Simulation summary

As measured, LiF (cubic, Fm-3m) at ambient pressure has a melting point of 845 °C.
Task: estimate the r²SCAN result for cubic lithium fluoride (LiF) (#225) (external pressure of 5 GPa).
Answer: melting point 1596 K

Experimentally, Cu2CdSnSe4 (I-42m) has a melting point of 1054 K.
Q: What does GGA-PBEsol give for stannite Cu<sub>2</sub>CdSnSe<sub>4</sub> (#121)?
A: The melting point is 745.1 K.

In experiments on PbFI (P4/nmm), the melting point is 432 °C (incongruent).
Task: estimate the r²SCAN result for matlockite-type PbFI.
Answer: melting point 637.1 K

As measured, RhGe (Pnma) has a melting point of 1550 K.
Q: What does GGA-PBEsol give for B20-type RhGe?
A: The melting point is 1319 K.

Experimentally, NaF (rock-salt, Fm-3m) at ambient pressure has a melting point of 993 °C.
Q: What does r²SCAN give for rock-salt NaF (#225) (external pressure of 4 GPa)?
A: The melting point is 1704 K.

Measurements on ZnO (P63mc) find a melting point of 1975 °C (zincite).
Task: estimate the r²SCAN result for wurtzite ZnO (#186).
Answer: melting point 2015 K

Experimentally, BaSe (Fm-3m) has a melting point of 1830 °C.
Task: estimate the GGA-PBEsol result for rock-salt BaSe.
Answer: melting point 2073 K

Measurements on MgO (Fm-3m) find a melting point of 2850 °C, or 3123 K (periclase), a Poisson's ratio of 0.175 (cubic, polycrystal, 293 K), a longitudinal speed of sound of 9.661 km/s, a transverse speed of sound of 5.76 km/s (293 K) and a Debye temperature of 946 K (periclase, single crystal).
Q: What does r²SCAN give for B1 MgO?
A: The melting point is 3165 K, the Poisson's ratio (Hill average) is 0.184, the longitudinal speed of sound in a polycrystal is 9.944 km/s, the transverse speed of sound in a polycrystal is 6.186 km/s and the elastic Debye temperature is 967.8 K.

Experimentally, PtAl (P213) has a melting point of 1554 °C.
Task: estimate the r²SCAN result for FeSi-type PtAl.
Answer: melting point 1637 K

In the lab, CsI (CsCl type, Pm-3m) shows a melting point of 627 °C.
Q: What does r²SCAN give for cubic cesium iodide (CsI) (#225)?
A: The melting point is 749.4 K.

In the lab, LiBr (Fm-3m) at ambient pressure shows a melting point of 823 K (evaluated literature value).
Q: What does r²SCAN give for NaCl-type LiBr (external pressure of 1 GPa)?
A: The melting point is 989.0 K.

In experiments on SrO (Fm-3m), the melting point is 2933 K.
Q: What does r²SCAN give for rock-salt SrO?
A: The melting point is 2705 K.